Within DFT-r2SCAN, LiCaH3 (P4/mbm) is found to have an average volume per atom of 10 A^3/atom.
LiCu3TiSe4 (P-43m) was studied in DFT-r2SCAN, where its calculated Eg (direct) equals 1.90 eV.
CaAc3(111) surface (Pm-3m) was studied in DFT-PBE, where its surface energy per unit area equals 0.6 J/m^2.
Bi2Pt2O7 pyrochlore was studied in DFT-r2SCAN, where its average volume per atom equals 13 A^3/atom. When it is measured, the volume is 12.68 Å³/atom (diffraction).